Computed values

compound	symmetry	case	functional	remark	volume [Å³/atom]	measured
FeNi₅	Cmmm, No. 65	under uniaxial strain of +3% in the [001] direction	PET-OMat-S (machine-learned potential)	-	11.0	-
NiAu2	Cmmm	-	DFT (PBEsol)	-	14.8	-
Y5Ge2O12	C2/m	-2.4% uniaxial strain along [100]	r2SCAN meta-GGA	-	12.6	-
Mg₄ZnCdO₆	C2, No. 5	under uniaxial strain of +2% in the [010] direction	DFT (PBEsol)	-	10.2	-
Cr₇Ga₃	C2/m, No. 12	under uniaxial strain of +4.5% in the [010] direction	DFT (PBEsol)	doubtful	12.8	-
Cs₃TaO₄	I4̄2m, No. 121	-	HSE06 hybrid DFT	-	27.9	-
Ag3TeSe4	Cmmm	+1% uniaxial strain along [001]	PET-OMat-S (machine-learned potential)	doubtful: the cells may differ in a second way, such as a distortion that only some of them made, so their differences needn't come from the stated change	23.0	-
K3AlF6	R-3	-	DFT-LDA	-	14.4	-
arsenopyrite-type RhSb₂	-	under uniaxial strain of -1.2% in the [100] direction	N12	-	21.1	unstrained RhSb2 (P21/c): volume 21.58 Å³/atom (diffraction)
Mo3Si5Ge	C2	-	r2SCAN+SOC	-	13.6	-
Mn2Co3Pt4Ni3	P2/m	+1.5% biaxial strain in the (001) plane	DFT (PBEsol)	-	12.6	-
MoS2	P-6m2	-1.5% biaxial strain in the (0001) plane	rev-vdW-DF2	-	18.0	unstrained MoS2 (R3m): volume 17.68 Å³/atom (diffraction)